[BEEF-vdW] post-perovskite calcium iridate: lattice parameter along the a axis = 3.212 Å, b lattice parameter = 9.939 Å, lattice parameter c = 7.376 Å [experiment: a = 3.135, b = 9.876, c = 7.295 Å (2 K, diffraction, on the paper's own axes)]
[OFR2] Zr2Ga [I4/mcm]: heat of formation = -0.52 eV/atom [experiment: formation enthalpy -160 kJ/mol (give or take 0.022, by direct synthesis calorimetry)]
[G₀W₀@r²SCAN+U with spin-orbit coupling] trirutile-type nickel tantalate, lattice parameters and atomic positions from r2SCAN+U: computed E_gap = 4.41 eV
[r2SCAN] pyrite-type NiS2 [Pa-3]: lattice parameter along the a axis = 5.696 Å [experiment: a = 5.679 Å (vaesite, pyrite type)]
[SCAN] alpha-tungsten monoboride [I4_1/amd]: lattice parameter along the a axis = 3.115 Å, lattice parameter c = 16.857 Å [experiment: a = 3.1, c = 17 Å (tetragonal)]
[r2SCAN] stannite Cu2ZnGeSe4 [I-42m]: cell volume per atom = 21.8 A^3/atom [experiment: volume 21.73 Å³/atom (diffraction)]
[revPBE+D3] PbAlO(BO3) [Pnma]: C33 = 153 GPa, C44 = 88.9 GPa, C66 = 55.6 GPa
[DD-r²SCANH with spin-orbit coupling] Ba2ZnV2O8 [P2_1/c], at the r2SCAN geometry: computed E_gap = 6.48 eV
[HSE06+D3] Li2B4O7 [I41cd]: cell volume per atom = 8.7 A^3/atom [experiment: volume 8.85 Å³/atom (diffraction)]
[revTPSS] Y-124 (Y124): computed E_gap = 0.00 eV
[r²SCAN0] KSi2P3 [C2/c]: cell volume per atom = 22.4 A^3/atom [experiment: volume 22.44 Å³/atom (296 K, diffraction)]
[revTPSS] orthorhombic zinc germanium nitride [Pna2_1]: computed E_gap = 1.58 eV [experiment: band gap 3.2 eV]
[optB88-vdW] sodium sulphite (Na2SO3) [P-3]: cell volume per atom = 13.1 A^3/atom [experiment: volume 13.10 Å³/atom (diffraction)]
[r²SCAN+D3] orthorhombic LaFeO3 [Pnma]: computed E_g^dir = 1.71 eV
[LDA] bismuth oxyselenide (Bi2O2Se) [I4/mmm]: low-frequency dielectric constant = 117.0 [experiment: static permittivity 500 (single crystal, in the basal plane, infrared reflectivity fit)]
[LAK] ScAu2 [I4/mmm]: heat of formation = -0.78 eV/atom [experiment: formation enthalpy -250.2 kJ/mol (high-temperature direct synthesis calorimetry)]
[revPBE+D3] Fe2VSn [Fm-3m]: cell volume per atom = 13.0 A^3/atom [experiment: volume 13.23 Å³/atom (diffraction)]
[r2SCAN] cerium monosulfide (CeS) [Fm-3m]: heat of formation = -2.35 eV/atom [experiment: formation enthalpy -459.4 kJ/mol, or -2.381 eV/atom (298 K)]
[r²SCAN-L] B20 PdGa: heat of formation = -0.59 eV/atom [experiment: formation enthalpy -143.2 kJ/mol, or -0.7421 eV/atom (powder, direct synthesis calorimetry)]
[B3LYP] tephroite (manganese(II) orthosilicate): incompressibility = 120 GPa [experiment: bulk modulus 129.8 GPa (single crystal, 295 K, Brillouin spectroscopy)]
[rVV10] Hg2SO4 [P2/c]: cell volume per atom = 17.3 A^3/atom [experiment: volume 16.59 Å³/atom (295 K, diffraction)]
[optB86b-vdW] BaMn2P2 [I4/mmm]: C33 = 123 GPa, C44 = 55.1 GPa, C66 = 83.5 GPa
[HSE06] modified-fluorite ruthenium(IV) oxide: computed E_g^dir = 1.46 eV
[BLYP] brucite magnesium dihydroxide (remark: without LO-TO splitting): ω_max(Γ) = 3735 1/cm [experiment: highest zone-centre phonon 3698 cm⁻¹ (brucite, powder, FTIR)]